Computed values

| Formula | Symmetry | System | Functional | Remark | Result | experiment |
|---|---|---|---|---|---|---|
| Ca2HgO2Cl2 | C2/m | - | r2SCAN+D3(BJ) | - | mean high-frequency relative permittivity 3.280; orientationally averaged refractive index in the long-wavelength limit 1.811 | - |
| Sc3AgAl3Ge2 | P-62m | - | r²SCAN | - | calculated energy band gap 0.00 eV | - |
| BaRu2C2 | I4/mmm | on the lattice of BaFe2C2 | BLYP | - | N(E) within ~0.2 eV of EF 0.736 states/eV per atom | - |
| Ba2Au3Ga | Pmm2 | - | HSE | - | lowest zone-center optical phonon frequency (negative if imaginary) 47.63 cm-1 | - |
| Hg7Se5Te2 | R3m | - | Stillinger-Weber (force field) | - | lowest zone-center optical phonon frequency (negative if imaginary) 17.51 cm-1 | - |
| FeCd2Ag | P4/mmm | biaxial ε∥ = +3%, (001) plane | HSE | - | total magnetic moment per atom 0.80 μB per atom | - |
| Cs3KAg2As2 | Pm | - | HSE | - | hole effective mass mh* harmonically averaged over directions 1.722 mₑ; GH 6.61 GPa; E_Hill 17.54 GPa; maximum zone-centre vibrational frequency of the computational cell 211.6 cm-1; mixing energy relative to Cs2AgAs and K2AgAs in the Cmcm structure 12.13 meV atom⁻¹; Poisson's ratio (Voigt–Reuss–Hill average) 0.327 | - |
| RbCrS2 | R3m | - | MS-B86bl | - | max. atomic spin moment ms 3.049 μ_B | - |
| SnCuS2 | Pmna | - | HSE | - | calculated energy band gap 0.00 eV | - |
| ZnHfN2 | I-42d | - | GGA-PBEsol | - | GH 47.41 GPa; E_Hill 128.9 GPa; single-crystal elastic constant C11 179.5 GPa; single-crystal elastic constant C12 131.7 GPa; single-crystal elastic constant C13 136.8 GPa | - |
| CsC2O2 | C2/m | - | OFR2 | - | E_form -1.05 eV/atom | - |
| Ba2LaRuO6 | P-1 | - | r2SCAN+SOC | not the ground state | max. atomic spin moment ms 2.093 μ_B; highest atom-resolved orbital moment mL in absolute value 0.022 μ_B | ordered moment 1.96 μB (powder, for Ru, neutron diffraction) |
| In4S5Te | C2/m | - | GGA-PBEsol | without LO-TO splitting | highest optical phonon frequency at Γ 325 cm-1 | - |
| InGaS2 | P21/m | - | TASK | - | hole effective mass mh* harmonically averaged over directions 1.066 mₑ | - |
| NaCl-type BaTe | - | - | GGA-PBEsol | - | average volume per atom 42.0 Å^3/atom | volume 42.62 Å³/atom (diffraction) |
| BaCa4O5 | C2/m | - | GGA-PBEsol | - | B0 98 GPa | - |
| NiAs-type ScTe | - | +2% uniaxial deformation along [1-100] | PET-MAD-S 1.6 (machine-learned potential) | - | average volume per atom 26.0 Å^3/atom | - |
| TlCu3O2 | P2 | - | WC | doubtful: the gap is so narrow that the bands may be crossed or inverted | calculated direct gap Eg,dir 0.116 eV | - |
| Na2Mg2PBi | P4mm | - | GGA-PBEsol | - | average electron effective mass 0.09 mₑ | - |
| BaAl2O4 | P6322 | +1.5% uniaxial deformation along [0001] | GGA-PBEsol | - | lowest zone-center optical phonon frequency (negative if imaginary) 47.08 cm-1 | - |
| HPbSeBr | C2/m | - | HSE | - | calculated energy band gap 2.35 eV | - |
| HfZrZnIn | I4/mmm | - | r2SCAN+rVV10 | - | average volume per atom 19.6 Å^3/atom | - |
| Hf3Fe2Ni | P4/mmm | - | GGA-PBEsol | - | N(E) within ~0.4 eV of EF 0.791 states/eV per atom | - |
| MgTiF6 | Fm-3m | - | r²SCAN | doubtful | hole effective mass mh* harmonically averaged over directions 3.053 mₑ | - |